crystal  space group  case  lab value  method  remark  E$_{form}$ [eV atom⁻¹]
InGaSb$_2$  P3m1  -  -  PBEsol  -  -0.07
MnP-type NiGe  -  -  -  r2SCAN  doubtful: it includes the strain energy of another functional's geometry  -0.28
NiCu$_5$  P$\bar{3}$m1  -  -  r2SCAN  doubtful: it includes the strain energy of another functional's geometry  0.01
MgTa$_2$O$_6$  P4$_2$/mnm  -  -  PBE  doubtful: it includes the strain energy of another functional's geometry  -2.85
W$_2$S$_3$Se  P$\bar{3}$m1  P$\bar{3}$m1 ordering, 5% unlike pairs  -  PBE+D3(BJ)  -  -0.84
InGaBi$_2$  P4/mmm  -  -  LAK  doubtful: it includes the strain energy of another functional's geometry  0.28
BiSBr  Pmmn  -  BiSBr (Pnma): formation enthalpy -0.581 eV per atom (give or take 0.02, at 298 K, from decomposition pressures)  vdW-DF  -  -0.75
GeZrO$_3$  Amm2  -  -  PBEsol  -  -2.40
CsPbBr2I  Amm2  -  -  PBEsol  -  -1.32
B4 MgO  -  -  MgO (Fm-3m): formation enthalpy -601.6 kJ/mol (298 K, microcrystal)  PBEsol  -  -2.71
ZnSiN2  P-6m2  -  -  LDA  -  0.08
Pb$_3$Ge$_5$  Cm  -  -  PBE  -  0.24